Calculated properties

MACE-MPA-0 (machine-learned potential) gives C1 Si1 Ta1 V1 (#160) (-1.2% biaxial strain in the (0001) plane) an energy relative to the unstrained cell of 2.952 meV/atom and a mean in-plane stress, positive in tension of -3.024 GPa. GGA-PBE predicts that LaYAl2O6 (P-3m1) has an elastic constant C13 of 136.7 GPa, an elastic constant C33 of 256.3 GPa and an elastic constant C44 of 112.8 GPa. SevenNet-0 (machine-learned potential) predicts that ScAlN2 (R-3m) has an energy relative to the P4/mmm order of -81.33 meV/atom. r²SCAN gives AuTe2I (Pmma) (+1.5% biaxial strain in the (010) plane) a volume of 32.6 Å³ per atom. Experimentally, unstrained AuTe2I (Pmma) has a volume of 30.24 Å³/atom (diffraction). HSEsol predicts that Co1 H1 Se2 (#63) has a theoretical band gap of 0.00 eV. CHGNet 0.3.0 (machine-learned potential) predicts that iron sesquisulfide (Fe$_2$S$_3$) (#167) (+0.8% biaxial strain in the (0001) plane) has an energy relative to the unstrained cell of 0.745 meV/atom and a mean in-plane stress, positive in tension of 0.996 GPa. PBE+D3(BJ) gives ordered HgS$_{0.75}$Se$_{0.25}$ (#156) (remark: doubtful: it includes the strain energy of another functional's geometry) a formation energy of -0.17 eV per atom. PET-OMat-S (machine-learned potential) gives wurtzite lithium bromide (#186) a lowest optical phonon at the zone centre (negative if imaginary) of 46.66 cm⁻¹. GGA-PBE gives ordered Hf$_{0.5}$Zr$_{0.5}$Si$_2$ (#38) (on the lattice of HfTiSi4) a density of states within about 0.2 eV of the Fermi level of 0.197 states/eV per atom. GGA-PBEsol predicts that Li2Ca4AgCd (R-3m) has a density of 3.046 g/cm³, a mean distance to the nearest neighbour of 3.228 Å, a lattice constant a of 5.343 Å, a lattice constant c of 26.09 Å and a mean distance from the Ag site to its 8 nearest neighbours of 3.237 Å. PBEsol0 gives As4 La4 O1 Zn1 (#215) (+3% biaxial strain in the (001) plane, other dimensions held) a theoretical band gap of 1.10 eV. GGA-PBE gives ordered InTe$_{0.75}$S$_{0.25}$ (#65) (-0.8% biaxial strain in the (001) plane) a longest distance from In to its first shell of neighbours of 3.683 Å and a strain normal to the (001) plane of 0.544 %.